Computed values

Formula  Symmetry  Case  experiment  Method  Remark  Electron effective mass m* [m₀]
PtS4Sn  P2/m  -  -  rVV10  -  0.48
Cs2F6LaNa  I4/m  -  -  GGA-PBEsol  -  0.46
OsIn3  P42/mnm  -  -  N12  -  0.59
Cu3K2P2Rb  R-3m  under uniaxial strain of +2.25% in the [11-20] direction, other dimensions fixed  -  DFT-LDA  doubtful  0.44
In2Na2S3Te  C2  same cell size and shape as Ag2In2S3Te  -  GGA-PBEsol  -  0.23
SnGe2SiO8  Cmmm  -1.6% uniaxial strain along [010]  -  DFT-LDA  -  0.26
C17H13F3O5S  P-1  -  -  HSE06+D3(BJ)  doubtful  4.85
sphalerite-type CdSe  -  uniaxial [111] strain of +2.25%  CdSe (F-43m): electron mass 0.119 m_e (film, doped, 10.5 nm, 4.2 K, cyclotron resonance)  HSE  -  0.11
C2H7N3Se2  P-1  -  -  DFT-LDA  -  1.43
AlGa2P3  Cm  (010) biaxial strain, ε_∥ = +2%, ε_⊥ = 0  -  PBEsol+D3(BJ)  -  0.28
AlI6Sb  C2/m  -  -  vdW-DF-C09  -  0.89
Cd2HgS4Zn  P1  -  -  GGA-PBEsol  -  0.10
C8H6N2S6  P21/c  at 0.5 GPa  -  r2SCAN+D3(BJ)  -  0.67
Cs8SSeTe2  P2/m  -  -  vdW-DF-C09  -  0.34
B2CaS4  I4/m  -  -  rVV10  -  0.57
Cl6Mg2Pb  P-31m  -  -  DFT-LDA  -  0.81
Al2CaS4  I422  under uniaxial strain of +1.6% in the [100] direction, other dimensions fixed  -  HSE  -  0.47
C10H8N2  P2_1/c  under 1.5 GPa  -  PBEsol+D3(BJ)  -  5.05
O4Ru  C2/c  -  -  HSE06+D3  -  2.35
C4H9NO4Se  Pc  under 4.5 GPa  -  rVV10  -  1.86
chalcopyrite-type P2SiZn  -  (001)-plane biaxial strain: +0.8%  unstrained P2SiZn (I-42d): electron mass 0.11 m_e  HSE  -  0.34
In2Al3P5  R3m  +1.5% biaxial strain in the (10-10) plane  -  r²SCAN  -  0.37
O5Ta2  Pmma  -  -  GGA-PBEsol  -  0.54
GeSeSnTe  P6_3mc  -  -  HLE17  -  0.29